BeHgCdTe3 (P3m1, trigonal), -1.5% axial strain in the [1-100] direction / RPBE / hole eff. mass (directional harmonic avg.) 0.166 m_0
CuYLaO4 (Aem2, orthorhombic), (010) biaxial strain, ε = -1.2% / GGA-PBE / longest La bond length in the first coordination shell 2.861 Å / lattice strain perpendicular to the (010) planes 1.141 %
ordered MgGe0.5Si0.5O3 (Cc, monoclinic) / SevenNet-0 (machine-learned potential) / atomic volume 11 Å³/atom
GeSi3 (P2/m), -1% uniaxial strain along [100] / PET-OMAD-S (machine-learned potential) (remark: without LO-TO splitting) / highest Γ-point phonon frequency 490 1/cm [measured: Si0.75Ge0.25 (diamond-type random alloy, Fd-3m): highest zone-centre phonon 502 cm⁻¹ (film, 300 K, Raman scattering)]
ε-InAu3, +0.8% axial strain in the [100] direction / GGA-PBEsol / longest In bond length in the first coordination shell 2.974 Å / mean transverse strain ε_trans -0.363 %
ordered AuCl0.5Br0.5 (I41md, tetragonal), (001) biaxial strain, ε = -1.2% / GGA-PBE / atomic volume 30 Å³/atom
GaMgLi2 (P63/mmc, hexagonal) / PET-MAD-S 1.6 (machine-learned potential) / elastic modulus C44 6.06 GPa / VRH Poisson's ratio 0.308
GaCa3 (Fm-3m, cubic), at 6 GPa / BLYP / atomic volume 26 Å³/atom
In2NP (P3m1, trigonal) / r²SCAN / lowest zone-center optical phonon frequency (negative if imaginary) 61.74 1/cm
SnTiBa2O6 (P4/mmm, tetragonal) / MACE-MPA-0 (machine-learned potential) / atomic volume 14 Å³/atom
ordered W0.5Mo0.5Te2 (P-6m2, hexagonal), (0001) biaxial strain, ε = +1.5% / HSE06@PBE / calculated bandgap 1.1 eV
Nb2O5 (niobium(V) oxide) (Cmmm, orthorhombic) / HSE06@PBE / calculated bandgap 3.4 eV [measured: Nb2O5 (orthorhombic, Pbam): band gap 3.5 eV]
In2Al4N3As3 (Cm) / r²SCAN / E_form -0.6 eV atom⁻¹
La2Sc2PbSi (I4mm) / r²SCAN / electronic DOS in a window of about ±0.2 eV centered on the Fermi energy 1.250 states/eV per atom
V2YRbO6 (P4/mmm, tetragonal) / r²SCAN / total DOS at the Fermi energy 0.275 states/eV per atom / spin polarisation in the vicinity of the Fermi level 100 % / largest atomic spin magnetic moment 0.845 Bohr magnetons
CO2 (P3221) / GGA-PBEsol / a-axis lattice constant 4.028 Å / lattice parameter c 4.593 Å / volumetric mass density 3.397 g cm⁻³ / ⟨d_NN⟩ 1.394 Å [measured: CO2 (solid, Pa-3): density 1.562 g/cm³ (194.65 K, dry ice)]
CaO (quicklime) / rigid-ion Morse (force field) / atomic volume 14 Å³/atom [measured: volume 13.95 Å³/atom (298 K, diffraction)]
BSc2N3 (P3m1, trigonal) / MACE-MPA-0 (machine-learned potential) / atomic volume 12 Å³/atom
Al5AgSe8 (F-43m, cubic), (001) biaxial strain, ε = -3% / GGA-PBE / volumetric mass density 4.300 g cm⁻³ / ⟨d_NN⟩ 2.476 Å / shortest Se–neighbor distance in the first coordination shell 2.449 Å / longest Se bond length in the first coordination shell 3.458 Å / lattice strain perpendicular to the (001) planes 14.13 %
In2Ga3AlP6 (Cm) / PBE+D3 / calculated bandgap 1.1 eV
SnTiSr2O6 (Amm2, orthorhombic) / MACE-MPA-0 (machine-learned potential) / atomic volume 13 Å³/atom
AlSb (aluminum antimonide), (111) biaxial strain, ε = -1.2% / HSE06@PBE / calculated bandgap 1.6 eV [measured: unstrained AlSb (F-43m): band gap 1.68 eV (27 K)]
ordered Hf0.5Zr0.5SeTe0.75S0.25, 2D form, uniaxial ε = +2% along the shortest lattice translation / GGA-PBEsol / a-axis lattice constant 7.661 Å / lattice parameter b 12.97 Å / ⟨d_NN⟩ 2.661 Å / vertical distance between the top and bottom atoms 3.413 Å / shortest Hf–neighbor distance in the first coordination shell 2.515 Å / longest Hf bond length in the first coordination shell 2.914 Å
ordered W0.5Mo0.5B2 (P-3m1, trigonal), (0001) in-plane biaxial strain of +2.4%, no out-of-plane cell relaxation / GGA-PBEsol / electronic DOS in a window of about ±0.4 eV centered on the Fermi energy 0.290 states/eV per atom / strain energy 23.07 meV per atom / half-trace of the in-plane stress tensor (compression negative) 16.21 GPa
SnPb2Se3 (P-3m1, trigonal), at 1 GPa / r²SCAN / atomic volume 28 Å³/atom
R8 germanium / GGA-PBE / electronic DOS in a window of about ±0.2 eV centered on the Fermi energy 0.141 states/eV per atom / total-energy difference E − E_P63/mmc 132.8 meV per atom
CaH2 (P4/nmm), at 16 GPa / r²SCAN0 / calculated bandgap 4.8 eV
Fe3Sr4F14 (P-62m, hexagonal) / r²SCAN / calculated E_CBM − E_VBM over the mesh k-points only (may exceed the true E_g, taken as 0 if below 0.1 eV) 1.20 eV
Sn4GeSeTe4 (R3m) / MACE-MPA-0 (machine-learned potential) / E_form -0.3 eV atom⁻¹
ordered HfS1.5Se0.5 (P3m1, trigonal), cell parameters taken from Mo2S3Se / PBE+D3(BJ) / ⟨d_NN⟩ 2.497 Å / avg. NN distance at the Hf site (6 neighbors) 2.516 Å
vacancy-ordered double perovskite rubidium hexabromostannate, (110) biaxial strain, ε = +3% / DFT-LDA / atomic volume 31 Å³/atom
TlCr2 (I4/mmm, tetragonal), (001) biaxial strain, ε = -3% / PET-MAD-S 1.6 (machine-learned potential) (remark: without LO-TO splitting) / highest Γ-point phonon frequency 229 1/cm